Simulation summary

Compound & Space group & Case & Method & Remark & Result & experiment \\
\hline
Al3Ag2Y & #191 & - & PBEsol & - & density 5.718 g/cm³; mean distance to the nearest neighbour 2.703 Å; lattice constant a 9.564 Å; lattice constant c 4.241 Å; mean distance from the Ag site to its 6 nearest neighbours 2.624 Å & - \\
FeInNP & #25 & -1.5% (001) biaxial strain & PET-OMAD-S (machine-learned potential) & - & energy relative to the unstrained cell 4.577 meV/atom; mean in-plane stress, positive in tension -2.832 GPa & - \\
PdPtK4C4 & #164 & - & WC & doubtful & hole mass (harmonic mean over directions) 0.612 m_e & - \\
half-Heusler ScPdSb & F-43m & - & r2SCAN & - & mean electron effective mass 0.82 m_e & - \\
CuIn2Al3O8 & Cm & - & MACE-MPA-0 (machine-learned potential) & - & lowest optical phonon at the zone centre (negative if imaginary) 59.00 cm⁻¹ & - \\
wurtz-stannite SnCdLi2S4 & - & +3.6% (001) biaxial strain & r2SCAN & - & volume 23.9 Å³/atom & unstrained SnCdLi2S4 (Pmn21): volume 22.48 Å³/atom (296 K, diffraction) \\
Hg3Sb & #47 & pressure: 4 GPa & PBE & - & density of states within about 0.2 eV of the Fermi level 0.424 states/eV per atom; mean Fermi velocity 9.362 10⁵ m/s & - \\
Hf2Se3S & - & sheet, +1.6% uniaxial strain along a shortest lattice vector & PBE & - & ionization energy 5.71 eV & - \\
WMoO6 & Pmma & +3.6% shear strain between [100] and [001] & PBE & - & energy relative to the unstrained cell 2.800 meV/atom; shear stress 1.717 GPa & - \\
Mo3TiS8 & #187 & -1% (0001) biaxial strain & GFN1-xTB (tight binding) & doubtful: it relaxed to a cell whose proportions differ from the given one's by over 8% & energy relative to the unstrained cell 2.013 meV/atom; mean in-plane stress, positive in tension -1.925 GPa & - \\
cassiterite (SnO2) & - & relaxed from the Pnnm structure & rigid-ion Morse (force field) & - & volume 12.0 Å³/atom & volume 11.92 Å³/atom (diffraction) \\
Bi2InScO6 & #146 & +6.75% [0001]/[11-20] shear strain & LDA & - & calculated band gap 2.88 eV & - \\
AlGaInP3 & #156 & - & GW (G0W0 from LDA) & - & calculated band gap 1.86 eV & - \\
AlFeLa2O6 & #123 & - & RPBE & doubtful: it includes the strain energy of another functional's geometry & formation energy -2.52 eV/atom & - \\
NbHfS4 & #115 & - & PBE & - & volume 19.5 Å³/atom & - \\
PtTe2 & P-3m1 & at 3 GPa & r²SCAN+rVV10 & - & calculated band gap 0.00 eV & PtTe2 (layered 1T, P-3m1): band gap 0.5 eV (monolayer, scanning tunneling spectroscopy) \\
BiGaNi6 & #25 & +4.5% (010) biaxial strain & PBE & - & lattice constant a 4.419 Å; lattice constant b 5.155 Å; lattice constant c 4.710 Å; density 9.764 g/cm³; mean distance to the nearest neighbour 2.512 Å; shortest distance from Ni to its first shell of neighbours 2.439 Å & - \\
Al3ScO6 & #146 & -0.5% (0001) biaxial strain & MACE-MPA-0 (machine-learned potential) & - & energy relative to the unstrained cell 0.700 meV/atom; mean in-plane stress, positive in tension -2.414 GPa & - \\
Li2GaAlO4 & C2/m & +3% biaxial strain in the (001) plane & r2SCAN & - & energy relative to the unstrained cell 12.26 meV/atom; mean in-plane stress, positive in tension 7.311 GPa & - \\
TiSn3Se8 & R-3m & - & SevenNet-0 (machine-learned potential) & - & lowest optical phonon at the zone centre (negative if imaginary) 30.33 cm⁻¹ & - \\
C15 Pt2La & - & - & PBEsol & - & volume 19.4 Å³/atom & volume 19.58 Å³/atom (diffraction) \\
AuInO & #111 & - & rev-vdW-DF2 & - & density of states within about 0.4 eV of the Fermi level 0.215 states/eV per atom & - \\
Zn4ZrSrSb4 & #10 & +3% (001) biaxial strain & PBEsol & - & calculated band gap 0.00 eV & - \\
Pb2SbNbO6 & #123 & - & PBEsol & - & volume 14.0 Å³/atom & - \\
PtFeB & #69 & with the lattice vectors of FeCoB & PW91 & - & net magnetic moment 0.51 μB/atom & - \\
MgPb2S2Se & Imm2 & -1.5% biaxial strain in the (001) plane & PBEsol & - & volume 23.6 Å³/atom & - \\
SiSSe & - & 2D form & PBE & - & lowest optical phonon at the zone centre (negative if imaginary) 165.5 cm⁻¹ & - \\
Ge2VBiS5 & #156 & pressure: 1.5 GPa & rVV10 & - & change in volume -2.905 % & - \\
Mo2Ta3 & #69 & with the lattice vectors of W3Mo2 & PBEsol & - & density of states within about 0.2 eV of the Fermi level 0.710 states/eV per atom & - \\
NbTaO5 & #1 & - & r²SCAN+D3(BJ)-ATM & - & volume 12.8 Å³/atom & - \\
ZnNaF3 & #62 & (001)-plane biaxial strain: +3%, cell clamped out of plane & r²SCAN+rVV10 & - & calculated smallest direct gap 4.391 eV & - \\
TaW & P4/mmm & - & PBE & - & volume 17.3 Å³/atom & - \\